First-principles data

## δ-aluminum oxide hydroxide [Pmn2₁, No. 31]
hybrid DFT (HSE06) results
bulk modulus K at the HSE06 level: 169 GPa
shear modulus (HSE06): 143 GPa
Young's modulus E from the HSE06 hybrid functional: 335 GPa
measured: bulk modulus = 152 GPa (powder, static compression), shear modulus = 145.2 GPa (single crystal, Brillouin scattering)